- orthorhombic InSrGe (Pnma, #62), +2% axial strain in the [100] direction: DFT-PBEsol calculated band gap 0.00 eV
- orthorhombic Ti$_3$ZrN$_4$ (Cmmm, #65): r2SCAN+SOC calculated band gap 0.00 eV
- rhombohedral Cd$_4$KP$_3$ (R$\bar{3}$m, #166): HSEsol calculated band gap 0.53 eV
- Nb2CoCuSn2 (P3m1), +4.5% uniaxial strain along [1-100]: DFT-PBEsol calculated band gap 0.00 eV
- L10 NiFe (P4/mmm, #123), under 1.5 GPa: SCAN calculated band gap 0.00 eV
- monoclinic Zn$_4$MgCaAs$_4$ (P2/m, #10), under +0.75% shear between [100] and [010]: DFT-PBEsol (remark: doubtful: the gap is so narrow that the bands may be crossed or inverted) calculated band gap 0.06 eV
- WSeTe, ultrathin sheet: DFT-PBEsol calculated band gap 1.42 eV
- hexagonal SnIn$_2$NiO$_6$ (P$\bar{6}$m2, #187), under biaxial strain of +3.6% in the (0001) plane, other dimensions fixed: LDA+U calculated band gap 0.00 eV
- rhombohedral WTiN$_2$ (R$\bar{3}$m, #166), under 3 GPa: WC calculated band gap 0.00 eV
- tetragonal SrSi$_2$, -2.4% axial strain in the [001] direction: DFT-PBE calculated band gap 0.00 eV [experiment: unstrained SrSi2 (P4332): band gap = 0.04 eV (polycrystal, electrical transport)]
- monoclinic Zr$_2$ThO$_6$ (C2/m, #12), constrained to the ThTi$_2$O$_6$ lattice: rVV10 calculated band gap 4.28 eV
- tetragonal RuHfSr$_2$O$_6$ (I4/m, #87): DFT-HSE06 calculated band gap 0.00 eV
- orthorhombic AlB$_3$N$_4$ (Pmm2, #25): PBEsol+D3(BJ) calculated band gap 2.39 eV
- tetragonal ZrO$_2$ (P4$_2$/nmc, #137), under biaxial strain of -2.4% in the (001) plane, other dimensions fixed: DFT (LDA) calculated band gap 4.03 eV [experiment: unstrained ZrO2 (tetragonal, P42/nmc): band gap = 5.8 eV]
- rhombohedral AlLaO$_3$: DFT-PBEsol calculated band gap 3.92 eV [experiment: band gap = 5.6 eV (single crystal, optical measurement)]
- trigonal Sn$_3$VS$_7$Se (P3m1, #156), (0001) biaxial strain, ε = -1%: rev-vdW-DF2 calculated band gap 0.00 eV
- trigonal Si$_3$CGe$_2$ (P3m1, #156), (0001) biaxial strain, ε = +3%: DFT-PBE calculated band gap 0.00 eV
- Ge4SSe3 (Pm), -1.6% biaxial strain in the (001) plane: HSE06@PBE calculated band gap 0.97 eV [experiment: GeS0.25Se0.75 (alloy, Pnma): band gap = 1.27 eV (nanostructure, diffuse reflectance)]
- trigonal TiSiC$_2$ (P3m1, #156): GW (G₀W₀@PBE) calculated band gap 1.66 eV
- NaCl-type SrTe: PBE+D3(BJ) calculated band gap 1.82 eV [experiment: smallest direct gap = 3.6 eV (optical spectroscopy)]
- PbBr2 (Cmce), +1% biaxial strain in the (001) plane, other dimensions held: GW (G₀W₀@PBE) calculated band gap 3.73 eV [experiment: unstrained PbBr2 (Pnma): optical gap = 3.93 eV (8 K, two-photon excitation spectroscopy)]
- rock-salt BaS (Fm$\bar{3}$m, #225): GW (G₀W₀@LDA) calculated band gap 3.58 eV [experiment: band gap = 3.81 eV (NaCl type, single crystal, 2 K, indirect, X conduction band to Γ valence band)]
- tetragonal Zr$_2$LaKO$_6$ (P4/mmm, #123): DFT-r2SCAN calculated band gap 3.61 eV
- rhombohedral Zn$_2$SSe (R3m, #160): DFT-PBEsol calculated band gap 1.42 eV